crystal, symmetry, system, method, remark, result, experimental value
MnAgCu2, R-3m, under 15 GPa, DFT (r2SCAN), -, density of states N(E) averaged over approximately EF ± 0.4 eV 0.315 states/eV per atom; maximum spin magnetic moment on a single atom 3.954 Bohr magnetons, -
SrB2O3F2, P31m, -, hybrid DFT (HSE06), -, heat of formation -3.1 eV per atom, -
CaPbSeO6, P312, -, DFT (r2SCAN), -, elastic tensor component C33 112.5 GPa; elastic tensor component C44 41.45 GPa; Voigt-Reuss-Hill Poisson ratio ν_VRH 0.299; vL (polycrystal) 5.321 km s⁻¹; polycrystalline transverse sound velocity 2.850 km s⁻¹; Debye temperature from elastic wave velocities 400.4 K, -
Ba2IrO6, Fm-3m, "+4.5% (110) biaxial strain, out-of-plane dimension fixed", hybrid DFT (HSE06), -, computed bandgap energy 0.0 eV, -
Ag2CdGeTe4, I-42m, -3% uniaxial strain along [100], DFT (r2SCAN), -, mean atomic volume 32 Å3/atom, -
ZnHg2S2Se, Cmc2_1, -, hybrid DFT (HSE06), -, computed minimum vertical band gap 1.050 eV, -
CaTiAs2O8, C2/m, with the lattice vectors of CaTiP2O8, DFT (PBEsol), doubtful, conduction-band effective mass 1.36 m_e, -
Hf4ZrS10, C2/m, +3% shear strain between [010] and [001], rev-vdW-DF2, -, mh* (harmonic average over directions) 0.711 m_e; strain energy 3.230 meV per atom; τ_shear 1.567 GPa, -
Mg5FeS6, C2/m, -, TASK, doubtful, computed bandgap energy 0.8 eV, -
Mg2Sc2Pt3, R-3m, -, WC, -, density of states N(E) averaged over approximately EF ± 0.2 eV 0.543 states/eV per atom, -
ZrVS3Se, Pm, -, r2SCAN+rVV10, -, average of the 6 shortest interatomic distances from the Zr site 2.578 angstrom, -
MoRu5, Cmmm, under 6 GPa, DFT (PBEsol), -, computed bandgap energy 0.0 eV, -
1T-PtS2, P-3m1, -, r2SCAN+D3(BJ), -, mean atomic volume 18 Å3/atom, volume 18.26 Å³/atom (diffraction)
Se2Br, C2/m, -, r2SCAN+D3(BJ), -, heat of formation -0.1 eV per atom, -
Sc3CoZn2, P4/mmm, -, WC, -, net magnetization 0.1 μB per atom, -
PdO2F2, P-1, +0.8% biaxial strain parallel to (100), r2SCAN+D3(BJ), doubtful, mh* (harmonic average over directions) 3.439 m_e, -